Compound  Symmetry  Case  expt.  Functional  Result
Tm(OH)₃ (thulium hydroxide)  P1, triclinic  -  -  optB86b-vdW  enthalpy of formation -2.04 eV/atom
LiScO₂ (lithium scandate)  R3̄m, rhombohedral  -  -  r²SCANh  calculated smallest valence-to-conduction band separation at the same k-point 6.23 eV; calculated density 3.46 g/cm³
GeS₂ (germanium disulfide)  P4₂/nmc, tetragonal  -  -  r²SCAN+D4  net magnetization 0.00 μB per atom
CoAgF₅  P1̄, triclinic  -  CoAgF5 (C2/c): volume = 13.41 Å³/atom (293 K, diffraction)  r²SCAN+U  volume per atom 13.6 Å³/atom
Sn₂Ni₂La  I4/mmm, tetragonal  spin-restricted  -  r2SCAN meta-GGA  calculated density 8.07 g/cm³; crystal binding energy relative to isolated atoms 4.49 eV/atom; D(E_F) 0.593 per eV per atom
CsCl-type ZnLa (111)  -  -  -  r2SCAN meta-GGA  surface energy per unit area 0.98 J m⁻²
CdPtF6  R-3  -  volume = 13.82 Å³/atom (diffraction)  DFT (PBE)  volume per atom 15.1 Å³/atom
BiAg₂TeI₃  Amm2, orthorhombic  -  -  r²SCAN+rVV10  volume per atom 34.6 Å³/atom
NaSr2IO6  P21/c  -  -  DFT (PBE)  calculated density 4.90 g/cm³; signed distance to the hull of all other phases (positive above) -205 meV atom⁻¹; crystal binding energy relative to isolated atoms 4.21 eV/atom
IrScLa  P4/nmm, tetragonal  -  -  DFT (PBE)  net magnetization 0.00 μB per atom
H3B7O9  C2  -  -  DFT (PBE)  net magnetization 0.00 μB per atom
Mn10O9  P-4  -  -  r2SCAN meta-GGA  net magnetization 0.00 μB per atom
P₂TeSBr₄  P1, triclinic  -  -  r²SCAN+D4  calculated density 3.29 g/cm³
RhAlTe  P3̄m1, trigonal  spin-restricted  -  r²SCAN+rVV10  calculated density 6.34 g/cm³; crystal binding energy relative to isolated atoms 4.53 eV/atom; D(E_F) 0.65 per eV per atom
Zr3N2Se2Br2  R-3m  -  -  r²SCAN+rVV10  calculated density 5.45 g/cm³; signed distance to the hull of all other phases (positive above) 11 meV atom⁻¹; crystal binding energy relative to isolated atoms 5.80 eV/atom
Pt₃Pa  P6₃/mmc, hexagonal  -  -  r2SCAN meta-GGA  modulus of elasticity in shear 62 GPa; Young's modulus of elasticity 169 GPa
MgS₄  C2, monoclinic  -  -  HSE06 hybrid DFT  calculated E_gap 3.02 eV
WTe₂ (tungsten ditelluride)  Pnma, orthorhombic  -  WTe2 (orthorhombic, Pmn21): density = 9.44 g/cm³  r2SCAN meta-GGA  calculated density 8.72 g/cm³; signed distance to the hull of all other phases (positive above) -66 meV atom⁻¹; crystal binding energy relative to isolated atoms 4.29 eV/atom; D(E_F) 0.11 per eV per atom
AuNaCO₃  Pnma, orthorhombic  -  -  DD-r²SCANH with spin-orbit coupling  excess of the smallest direct bandgap over the fundamental bandgap at the DD-r2SCANH level 0.00 eV
Mg3MnTe4  Pnma  -  -  r²SCAN+rVV10  net magnetization 0.00 μB per atom
t-zirconia  -  -  ZrO2 (tetragonal, P42/nmc): smallest direct gap = 5.87 eV (film, nanostructure, 5 nm layers in Al2O3 nanolaminate, Al2O3 absorption subtracted, optical transmission and reflection)  r2SCAN meta-GGA  calculated smallest valence-to-conduction band separation at the same k-point 4.71 eV
CrVO4-type indium phosphate  -  -  -  r²SCAN+rVV10  enthalpy of formation -2.30 eV/atom
NaReO4  P6222  -  NaReO4 (I41/a): density = 5.39 g/cm³  DFT (PBE)  calculated density 3.60 g/cm³; signed distance to the hull of all other phases (positive above) 22 meV atom⁻¹; crystal binding energy relative to isolated atoms 5.42 eV/atom
Hg2ZnSe2Cl2  I212121  -  -  DFT (PBE)  calculated smallest valence-to-conduction band separation at the same k-point 2.13 eV